Crystal, Space group, System, lab value, Method, Remark, Result
L12 Pt3Mn, Pm-3m, "(111) surface, 11.3 Å film", -, RPBE, -, WF 4.99 eV
trigonal CaSb2Zn2, "P-3m1, #164", -, a = 4.441 Å, DFT (PBE), -, lattice parameter along the a axis 4.491 angstrom; lattice parameter c 7.475 angstrom; density ρ 5.270 g cm⁻³; mean NN distance 2.821 angstrom; smallest interatomic separation 2.719 angstrom
orthorhombic N2VW, "Pmm2, #25", "vanadium-site titanium, 1 in 8", -, DFT (PBEsol), -, lattice parameter along the a axis 2.744 angstrom; b lattice parameter 2.805 angstrom; lattice parameter c 4.832 angstrom; average nearest-neighbor distance at the 6-coordinate dopant site 2.122 angstrom; atomic volume change ΔΩ/Ω_0 0.567 %
BeVMn, Ama2, -, -, DFT (PBEsol), -, E_form -0.17 eV per atom
pyrochlore lanthanum hafnium oxide, -, -, -, MACE-MPA-0 (machine-learned potential), -, E_form -3.77 eV per atom
hexagonal NbOSe, "P63mc, #186", -, -, DFT (PBE), doubtful: it includes the strain energy of another functional's geometry, E_form -1.43 eV per atom
orthorhombic HfO8Zr3, "Amm2, #38", "neutral vacant oxygen site (site 4 of 6), 24-atom cell, from the pure elements", -, SevenNet-l3i5 (machine-learned potential), -, defect formation energy 5.94 eV
monoclinic GeHf5N8, "Pm, #6", "neutral vacant nitrogen site (site 4 of 8), 28-atom cell, from the pure elements", -, DFT (PBEsol), -, defect formation energy 1.01 eV
orthorhombic Cu2NiO4, "Imma, #74", -, -, PBE+U, -, computed electronic band gap 0.00 eV
tetragonal HfO8Si2Zr, "I-4, #82", "oxygen-site nitrogen (site 1 of 2), 1 in 16", -, PW91, -, total spin moment per cell 1 Bohr magnetons; largest local magnetic moment (spin contribution) 0.640 Bohr magnetons
tetragonal Co2Fe, "I4/mmm, #139", -, -, DFT (PBEsol), -, electronic density of states near the Fermi level (within about 0.2 eV) 0.759 states/eV per atom; mean Fermi speed 3.897 10⁵ m/s; spin polarization near E_F -51.07 %; largest local magnetic moment (spin contribution) 2.558 Bohr magnetons
B2 ruthenium monoaluminide, -, "neutral vacant aluminum site, 32-atom cell, Al-rich", -, PET-OMAD-S (machine-learned potential), -, defect formation energy 4.54 eV
cubic Ga2Sc, "Fd-3m, #227", -, -, PET-OMAD-S (machine-learned potential), -, E_form -0.55 eV per atom
Co2RhIr, Pmm2, -, -, RPBE, doubtful: it includes the strain energy of another functional's geometry, "energy of mixing ΔE_mix (reference states: Co3Ir and Rh3Ir, both in space group Pmm2) 13.55 meV per atom"
hexagonal Al5Co2, "P63/mmc, #194", -, -, AM05, "doubtful: the average over energy may be far from the value at the Fermi level itself, and can even change the other way", electronic density of states near the Fermi level (within about 0.4 eV) 0.286 states/eV per atom
rhombohedral GaInSeTe, "R3m, #160", "sheet, 2 layers", -, HSE06@PBE, -, computed minimum direct energy gap 0.869 eV
orthorhombic AlN3Sc2(001) surface, "Immm, #71", 18.3 Å film, -, LAK, doubtful: it includes the strain energy of another functional's geometry, surface energy σ 2.82 J/m2
rhombohedral HfS6TiZr, "R3, #146", "sheet, 2 layers", -, r²SCAN+D3(BJ), -, directionally averaged hole effective mass (harmonic mean) 0.247 m_e
monoclinic GaLuO3, "C2/m, #12", -, -, PBE+D3(BJ), -, computed electronic band gap 2.88 eV
trigonal Ge2S5SbSc, "P3m1, #156", "sheet, 1 layer", -, rev-vdW-DF2, -, effective mass of electrons 1.11 m_e
cubic Cd4S3Te, "Pm-3m, #221", -, -, PET-OMat-S (machine-learned potential), -, θ_D from the mean sound velocity 256.7 K
trigonal AlN2Sc(11-20) surface, "P3m1, #156", 8.3 Å film, -, DFT (PBE), -, electron affinity 1.82 eV
NiAs-type chromium(II) telluride, -, "tellurium-site iodine, 5.56% I", -, DFT (PBEsol), -, lattice parameter along the a axis 4.054 angstrom; lattice parameter c 5.987 angstrom; average nearest-neighbor distance at the 6-coordinate dopant site 2.869 angstrom; atomic volume change ΔΩ/Ω_0 1.213 %
rhombohedral CdPSe3, "R-3, #148", -, band gap = 2.28 eV (rhombohedral), optB88-vdW, -, computed electronic band gap 1.05 eV